According to DFT-PBE, a two-dimensional crystal of TaMoTe4 has an average nearest-neighbor distance ⟨dNN⟩ of 2.755 Å, a vertical height h between the lowest and highest atoms of 3.783 Å, a lattice parameter along the a axis of 3.604 Å, a b lattice parameter of 6.240 Å and an average Ta-site bond length (6 nearest neighbors) of 2.797 Å.

According to DFT-PBEsol, In2GaAlSb4 (P3m1) has a formation energy from the elements of -0.07 eV atom⁻¹.

According to SevenNet-l3i5 (machine-learned potential), ordered Cd0.5Zn0.5WO4 (P2) has an atomic volume of 12.4 Å³ per atom.

At the SevenNet-0 (machine-learned potential) level, a two-dimensional crystal of HfS2 (+0.75% biaxial strain in its plane) shows a lowest zone-center optical phonon frequency (negative if imaginary) of 145.1 1/cm.

According to DFT-PBE, Ag4CTe6O (P-62m) (on the lattice of Li4CTe6O) has a calculated energy gap of 0.00 eV.

At the PET-OMAD-S (machine-learned potential) level, AuBiIn (F-43m) shows an atomic volume of 25.9 Å³ per atom.

According to DFT-PBE, BaGe (Cmcm) (+1% uniaxial strain along [100]) has an atomic volume of 34.0 Å³ per atom. In the lab, unstrained BaGe (Cmcm) shows a volume of 32.45 Å³/atom (diffraction).

According to rev-vdW-DF2, PbCdS2 (P-6m2) has a formation energy from the elements of -0.38 eV atom⁻¹.

According to PET-OMAD-S (machine-learned potential), HfSnO4 (Cmmm) (+1.2% uniaxial strain along [100]) (remark: without LO-TO splitting) has an ω_max(Γ) of 738 1/cm.

According to DFT (r2SCAN), NaTlTe2 (I-4m2) has a formation energy from the elements of -0.37 eV atom⁻¹.

According to rev-vdW-DF2, HfPtSe4 (P-3m1) (-0.75% biaxial strain in the (0001) plane) has a lattice parameter along the a axis of 3.708 Å, a lattice parameter c of 11.60 Å, a calculated density of 8.290 g/cm³, an average nearest-neighbor distance ⟨dNN⟩ of 2.596 Å, a distance from platinum to the closest atom in its first coordination shell of 2.521 Å and a distance from platinum to the furthest atom in its first coordination sphere of 2.521 Å.

At the DFT-PBEsol level, La2Mn3Ir3Ge4 (P2/m) (+0.75% biaxial strain in the (001) plane) shows a distance from germanium to the furthest atom in its first coordination sphere of 2.539 Å and an εzz (z normal to the (001) plane) of -0.563 %.

At the GFN1-xTB (tight binding) level, WMoS2Se2 (Pm) (remark: doubtful: it relaxed to a cell whose proportions differ from the given one's by over 8%) shows a calculated energy gap of 1.23 eV. As measured, WMoS2Se2 (alloy, P63/mmc) has an optical gap of 1.74 eV (nanostructure, UV-Vis absorbance).

According to DFT (r2SCAN), ordered Cd0.75Hg0.25S (P3m1) (-1% uniaxial strain along [11-20]) has an average transverse strain of 0.364 %.

At the rigid-ion Morse (force field) level, ordered Sn0.5Ge0.5O2 (Cmmm) (-2% biaxial strain in the (001) plane) shows a total energy per atom referenced to zero strain of 13.23 meV per atom and an average in-plane stress (tensile positive) of -10.24 GPa.

According to revPBE, CuMg4As3 (P-6m2) has a D(E) averaged from about 0.2 eV below to about 0.2 eV above EF of 0.155 states/eV per atom.